DFT results

* Pd2 S1 Se1 Te2 in P3m1, P3m1 ordered phase, 12% dissimilar pairs: DFT (LDA) mean atomic volume 20.1 A^3/atom
* In2 S1 Se1, ultrathin sheet: DFT-PBE lowest zone-center optical phonon frequency (negative if imaginary) 36.94 cm^-1
* LaNbS4 in Cm, at 1 GPa: DFT-PBE (remark: doubtful) N(E) within ~0.2 eV of E_F 0.378 states/eV per atom
* A15 vanadium-gallium in Pm-3n: DFT (LDA) total magnetic moment per atom 0.00 Bohr magnetons per atom
* KMnHf2F11 in P-1: PBE+U maximum site-projected spin moment 4.700 μB
* Ge1 O5 Sr1 Ti1 in P21/c, under biaxial strain of +2.4% in the (001) plane, other dimensions fixed: rigid-ion Morse (force field) (remark: doubtful) strain energy 12.28 meV atom⁻¹, average of the two in-plane principal stresses (tension taken as positive) 5.892 GPa
* Co1 Mn1 Sc1 in Imma: DFT (r2SCAN) (remark: not the ground state; doubtful: it includes the strain energy of another functional's geometry) formation energy from the elements -0.12 eV atom⁻¹
* Ag1 Cl6 Cs1 In1 K1 in P4/nmm: DFT-PBE calculated band gap 0.96 eV
* Zr3NbN4 in Imma: optB88-vdW N(E) within ~0.4 eV of E_F 0.397 states/eV per atom
* lithium niobate in C2/m: DFT-PBE (remark: doubtful: it includes the strain energy of another functional's geometry) formation energy from the elements -2.57 eV atom⁻¹; vs experiment: LiNbO3 (hexagonal, R3c): formation enthalpy -1365.2 kJ/mol (298 K)
* Cs1 F6 Rb2 Sc1 in I4/m, biaxial ε_∥ = -2.4%, (110) plane: DFT (r2SCAN) (remark: doubtful) hole effective mass (harmonic mean over directions) 3.569 m0
* C4 Si2 Ta1 Ti1 in P3m1, +3% strain along the [0001] axis, no transverse cell relaxation: DFT-PBE average nearest-neighbor distance 1.979 Å, shortest Ti–neighbor distance in the first coordination shell 2.033 Å, largest Ti–ligand distance in the first coordination shell 2.166 Å
* Hf1 O6 Pb1 Sr2 in Fm-3m: MACE-MPA-0 (machine-learned potential) polycrystalline P-wave velocity 5.754 km/s, polycrystalline transverse sound velocity 3.187 km/s, θ_D from the mean sound velocity 429.9 K
* Lu1 O3 Y1 in P3m1: DFT-PBE electron band mass 0.46 m0
* Ge1 O6 Sn1 Zn2 in R3: PBE+U hole effective mass (harmonic mean over directions) 2.540 m0
* Pt1 S6 Ti1 Zr1, ultrathin sheet, in the unit cell of HfZrTiS6: DFT-PBEsol electron band mass 1.06 m0
* Hf1 O6 Sn1 Zn2 in P21/c, biaxial ε_∥ = +3%, (010) plane: DFT-PBE calculated band gap 2.05 eV
* Al3 Cu1 Ni1 Rh1 in Cmcm: SevenNet-0 (machine-learned potential) (remark: doubtful: it relaxed to a cell whose proportions differ from the given one's by over 8%) mean atomic volume 13.4 A^3/atom
* Ca1 Cl4 Sn1 in P4/nmm, external pressure of 4 GPa: rev-vdW-DF2 mean atomic volume 22.5 A^3/atom
* nickel monosilicide in Pmmn, -2.25% axial strain in the [100] direction: TPSS mean atomic volume 11.2 A^3/atom; vs experiment: unstrained NiSi (Pnma): volume 12.09 Å³/atom (diffraction)
* Co1 Fe1 in C2/m, +3% axial strain in the [010] direction: DFT-PBE a-axis length 4.890 Å, unit-cell edge length b 8.241 Å, unit-cell parameter c 4.887 Å, density 8.255 g/cm3, average nearest-neighbor distance 2.437 Å, shortest Co–neighbor distance in the first coordination shell 2.425 Å; vs experiment: unstrained Co1 Fe1 (phase not stated): density 8031 kg/m³
* Bi1 La2 O6 Sc1 in Fm-3m: DFT-PBE hole effective mass (harmonic mean over directions) 0.602 m0
* B1 Ga1 N1 P1 in P-6m2: PBE+D3 calculated minimum direct band gap 0.913 eV
* nitratine (sodium nitrate) in R-3c, external pressure of 6 GPa: HSE06@PBE calculated minimum direct band gap 5.519 eV